First-principles data

In3PAs2 (space group I-4m2, #119) was studied in PBE+D3(BJ), where its volume equals 27.4 Å³/atom. Mg4SnSiO8 (space group F-43m, #216) (ε_biax = -1.6% in the (001) plane) was studied in rigid-ion Morse (force field), where its volume equals 10.6 Å³/atom. Pb2HfRuO6 (space group I4/m, #87) (ε_biax = +2.4% in the (110) plane) was studied in PBEsol, where its volume equals 13.3 Å³/atom. Ga3AlN3Sb (space group Pmm2, #25) was studied in PET-OMAD-S (machine-learned potential), where its volume equals 15.4 Å³/atom. Within PBE, Ca2TiMoO6 (space group Fm-3m, #225) is found to have a volume of 12.0 Å³/atom. Ga2PAs (space group Cmm2, #35) was studied in PET-MAD-S 1.6+D3(BJ) (machine-learned potential), where its volume equals 21.1 Å³/atom. Within SevenNet-0 (machine-learned potential), SnSi7 (space group P-4m2, #115) is found to have a volume of 21.7 Å³/atom. Within EAM (force field), Ni3Fe (space group R-3m, #166) (pressurized to 3 GPa) is found to have a volume of 10.6 Å³/atom. Experimentally, Ni3Fe (Pm-3m) at ambient pressure has a volume of 11.14 Å³/atom (diffraction). Within LDA, RuNi2Ge6 (space group P-3m1, #164) is found to have a volume of 15.5 Å³/atom. SiO2 (space group Fddd) (+1% uniaxial strain along [100]) was studied in PBEsol, where its volume equals 13.9 Å³/atom. When unstrained SiO2 (P3221) is measured, the volume is 12.55 Å³/atom (diffraction). Within MACE-MPA-0 (machine-learned potential), NiO (space group R-3m, #166) (ε_[0001] = +2.4%, uniaxial) is found to have a volume of 9.7 Å³/atom. As measured, unstrained NiO (Fm-3m) has a volume of 9.12 Å³/atom (diffraction). Within PBEsol, Cs2Pb2Br3I3 (space group Cmmm, #65) (ε_biax = +1.5% in the (010) plane) is found to have a volume of 46.1 Å³/atom. Within PBEsol, PbTiO2Te (space group P4mm, #99) is found to have a volume of 19.1 Å³/atom. LuBa2Cu3O6 (space group P4/mmm, #123) (ε_biax = +2% in the (110) plane) was studied in r2SCAN+D4, where its volume equals 14.8 Å³/atom. As measured, unstrained LuBa2Cu3O6 (P4/mmm) has a volume of 14.55 Å³/atom (diffraction). WMoS4 (space group Pmma) was studied in r2SCAN+rVV10, where its volume equals 18.1 Å³/atom. Within PET-OMat-S (machine-learned potential), Ag3PO4 (space group C2/c) (-1% biaxial strain in the (010) plane) is found to have a volume of 14.4 Å³/atom. As measured, unstrained Ag3PO4 (P-43n) has a volume of 13.68 Å³/atom (diffraction). Mo2O3S3 (space group C2/m) was studied in CHGNet 0.3.0 (machine-learned potential) (remark: doubtful: it relaxed to a cell whose proportions differ from the given one's by over 8%), where its volume equals 20.7 Å³/atom. Sn2Si3CGe4 (space group Imm2, #44) (ε_biax = -1% in the (001) plane) was studied in vdW-DF, where its volume equals 23.4 Å³/atom. Within r2SCAN, Sn2ZrTiO6 (space group Pmm2, #25) is found to have a volume of 13.8 Å³/atom. Within PBE, InGa3Sb4 (space group R3m, #160) is found to have a volume of 31.6 Å³/atom. Within PET-OMAD-S (machine-learned potential), Cd3HgSTe3 (space group Pm, #6) is found to have a volume of 31.8 Å³/atom. RbAu (space group Pm-3m, #221) was studied in r2SCAN, where its volume equals 34.4 Å³/atom. In experiments on it, the volume is 34.64 Å³/atom (diffraction). cubic InN was studied in GFN1-xTB (tight binding), where its volume equals 17.4 Å³/atom. When InN (P63mc) is measured, the volume is 15.39 Å³/atom (diffraction). Within PBEsol, Au2CuIn (space group P3m1, #156) is found to have a volume of 17.3 Å³/atom.